compound  space group  case  method  remark  result  experiment
trigonal InSiO3  #162  -2% uniaxial strain along [1-100]  PET-OMAD-S (machine-learned potential)  -  ΔE vs. the undeformed cell 2.918 meV/atom; stress along the uniaxial loading direction (positive for tension) -3.506 GPa  -
CrB-type ScSi  #63  -  DFT-HSE06  -  DOS within ~0.2 eV of EF 0.381 states/eV per atom; Fermi-surface average of vF 6.120 10⁵ m/s  -
triclinic Nb2W2CN2  #1  -  DFT-r2SCAN  -  formation enthalpy -0.53 eV atom⁻¹  -
trigonal In5GaSb5As  #156  -  DFT-r2SCAN  -  average volume per atom 33.1 Å3/atom  -
tetragonal CH4N2O  #113  at 3 GPa  r²SCAN+rVV10  -  theoretical direct band gap 5.644 eV  CH4N2O (P-421m) at ambient pressure: optical gap = 6.18 eV (optical data)
monoclinic HfZr2PdNi3Sb4  #6  +0.8% biaxial strain in the (001) plane  r²SCAN-L  -  DOS within ~0.4 eV of EF 0.474 states/eV per atom  -
MgScAg2  P4/mmm  -  DFT-r2SCAN  -  DOS within ~0.2 eV of EF 0.543 states/eV per atom; Fermi-surface average of vF 6.090 10⁵ m/s; modulus of rigidity (Hill average) 30.89 GPa; Hill-averaged Young's modulus 81.55 GPa; elastic modulus C11 94.16 GPa; elastic modulus C12 63.21 GPa  -
trigonal ordered Zr0.5Ti1.5CSe  #156  -  DFT-r2SCAN  -  average volume per atom 14.2 Å3/atom  -
W2Ta2C3  C2/m  -  MACE-MPA-0 (machine-learned potential)  -  formation enthalpy -0.36 eV atom⁻¹  -
tetragonal barium silver arsenide (BaAg2As2)  #139  +1.6% uniaxial strain along [001]  DFT-r2SCAN  -  lattice parameter a 4.544 Å; unit-cell parameter c 11.44 Å; volumetric mass density 7.072 g/cm^3; average nearest-neighbor distance 2.846 Å; smallest first-neighbour distance of barium 3.472 Å; distance from barium to the furthest atom in its first coordination sphere 3.652 Å  unstrained BaAg2As2 (I4/mmm): a = 4.603, c = 10.867 Å (single crystal, 295 K, single-crystal and powder X-ray diffraction)
rhombohedral Co-Ag-Cu-Al compound Co2AgCu3Al2  #160  -  SevenNet-l3i5 (machine-learned potential)  -  average volume per atom 12.6 Å3/atom  -
TiVN2  R-3m  +2.4% uniaxial strain along [11-20]  GFN1-xTB (tight binding)  -  ΔE vs. the undeformed cell 3.644 meV/atom; stress along the uniaxial loading direction (positive for tension) 5.482 GPa  -
cubic Rh-Ga compound RhGa2  #225  on the lattice of RhSn2  PET-OMat-S (machine-learned potential)  -  modulus of rigidity (Hill average) 22.37 GPa; Hill-averaged Young's modulus 48.72 GPa; elastic modulus C11 45.63 GPa; elastic modulus C12 6.81 GPa; elastic modulus C44 24.60 GPa; Poisson's ratio νH in the Hill approximation 0.089  -
trigonal magnesium mercury zinc sulfide (Mg2Hg3ZnS6)  #156  -  DFT-r2SCAN  -  average volume per atom 23.8 Å3/atom  -
monoclinic LiBGeS4  #5  -  DFT-HSE06  -  theoretical E_gap 2.21 eV  -
orthorhombic magnesium carbide (Mg2C3)  #58  -1% biaxial strain in the (001) plane  DFT-HSE06  -  CBM effective mass 0.44 m0  -
tetragonal Co-Al compound Co3Al2  #123  +0.5% biaxial strain in the (001) plane  DFT-PBEsol  -  ε⊥ (normal to the (001) plane) -0.679 %  -
tetragonal gold silicide (Au4Si)  #121  -  DFT-r2SCAN  doubtful  unit-cell parameter c 5.539 Å  -
tetragonal strontium palladium tin phosphide (SrPd2SnP)  #107  -  LDA (VWN)  -  DOS within ~0.2 eV of EF 0.466 states/eV per atom  -
CaCuO2  Cmmm  +1.5% biaxial strain in the (010) plane  DFT-HSE06  -  ΔE vs. the undeformed cell 4.612 meV/atom; mean in-plane stress σ∥ (positive = tensile) 4.125 GPa  -
trigonal Ru-Co-Ag compound RuCo6Ag3  #156  +2.4% uniaxial strain along [1-100]  DFT-r2SCAN  -  DOS within ~0.2 eV of EF 0.722 states/eV per atom; spin polarization P close to the Fermi level -40.09 %; highest spin magnetic moment among all atomic sites 1.940 Bohr magnetons  -
In3Al2P3Sb2  Imm2  -1% uniaxial strain along [100]  DFT-r2SCAN  -  distance from aluminum to the furthest atom in its first coordination sphere 2.636 Å; average Poisson strain 0.270 %  -
MgFe2O3  Immm  -  DFT-r2SCAN  -  volumetric mass density 5.349 g/cm^3; average nearest-neighbor distance 2.084 Å; lattice parameter a 2.967 Å; lattice constant b 4.199 Å; unit-cell parameter c 9.171 Å; mean bond length between the Fe site and its 4 nearest neighbours 2.129 Å  -
tetragonal ordered CdSe0.2Te0.8  #82  -  PET-MAD-S 1.6 (machine-learned potential)  -  B0 39 GPa  -